Simulation summary

| Formula | Symmetry | System | Method | Remark | Result | expt. |
|---|---|---|---|---|---|---|
| indium sulfide | - | two-dimensional crystal | LDA | - | lowest Γ-point phonon frequency excluding acoustic modes (imaginary reported as negative) -86.70 1/cm | - |
| wurtzite SiGe | P63mc | +2% uniaxial strain along [1-100] | r²SCAN | - | lowest Γ-point phonon frequency excluding acoustic modes (imaginary reported as negative) 75.82 1/cm | - |
| SnPbSe<sub>2</sub> | R-3m | - | PET-MAD-S 1.6 (machine-learned potential) | - | lowest Γ-point phonon frequency excluding acoustic modes (imaginary reported as negative) 20.93 1/cm | - |
| wurtzite copper(I) chloride | P6<sub>3</sub>mc | - | PBE | - | lowest Γ-point phonon frequency excluding acoustic modes (imaginary reported as negative) 45.36 1/cm | - |
| Co<sub>5</sub>PdNi | Cm | - | MACE-MPA-0 (machine-learned potential) | - | lowest Γ-point phonon frequency excluding acoustic modes (imaginary reported as negative) 116.0 1/cm | - |
| PdFe2 | Immm | - | PET-OMat-S (machine-learned potential) | doubtful: it relaxed to a cell whose proportions differ from the given one's by over 8% | lowest Γ-point phonon frequency excluding acoustic modes (imaginary reported as negative) 153.8 1/cm | - |
| InHF<sub>2</sub> | P4/mmm | ε<sub>biax</sub> = +3% in the (001) plane, all other strains zero | PBE | - | lowest Γ-point phonon frequency excluding acoustic modes (imaginary reported as negative) 101.5 1/cm; average high-frequency dielectric constant 2.886 | - |
| ordered Sn<sub>0.125</sub>Si<sub>0.875</sub> | Amm2 | +2% equibiaxial strain in (001) | LDA | - | lowest Γ-point phonon frequency excluding acoustic modes (imaginary reported as negative) 67.34 1/cm | - |
| ZrPdS4 | P2/m | - | LDA | - | lowest Γ-point phonon frequency excluding acoustic modes (imaginary reported as negative) -114.2 1/cm | - |
| Pb<sub>3</sub>Ru<sub>2</sub>O<sub>7</sub> | I4/mmm | - | SevenNet-0 (machine-learned potential) | - | lowest Γ-point phonon frequency excluding acoustic modes (imaginary reported as negative) -131.8 1/cm | - |
| Sn2NaAsBr2 | P-6m2, #187 | - | PBEsol | - | lowest Γ-point phonon frequency excluding acoustic modes (imaginary reported as negative) 46.20 1/cm | - |
| AgPd<sub>2</sub>AuGe<sub>2</sub> | P3m1 | - | MACE-MPA-0 (machine-learned potential) | - | lowest Γ-point phonon frequency excluding acoustic modes (imaginary reported as negative) 51.06 1/cm | - |
| nickel disilicide | Fm-3m | - | PBEsol | - | lowest Γ-point phonon frequency excluding acoustic modes (imaginary reported as negative) 309.9 1/cm | - |
| TlSe-type TlInS2 | I4/mcm | +4.5% shear strain between [001] and [100] | LDA | - | lowest Γ-point phonon frequency excluding acoustic modes (imaginary reported as negative) 20.29 1/cm | - |
| cristobalite-type boron phosphate | I-4 | -0.8% equibiaxial strain in (001) | PBEsol | - | lowest Γ-point phonon frequency excluding acoustic modes (imaginary reported as negative) 227.3 1/cm; average high-frequency dielectric constant 2.649; long-wavelength refractive index n<sub>∞</sub> averaged over polarisation directions 1.628; birefringence (n<sub>e</sub> − n<sub>o</sub>) 0.010 | unstrained BPO4 (I-4): size of the birefringence 0.0056 (at 589 nm); unstrained BPO4 (high-cristobalite type, I-4): refractive index 1.597 (at 589 nm, mean index); unstrained BPO4 (tetragonal I-4): electronic permittivity 2.7 (single crystal, in the basal plane, 300 K, FTIR reflectivity) |
| SnBiSbS<sub>4</sub> | R3m | - | LDA | - | lowest Γ-point phonon frequency excluding acoustic modes (imaginary reported as negative) 39.38 1/cm | - |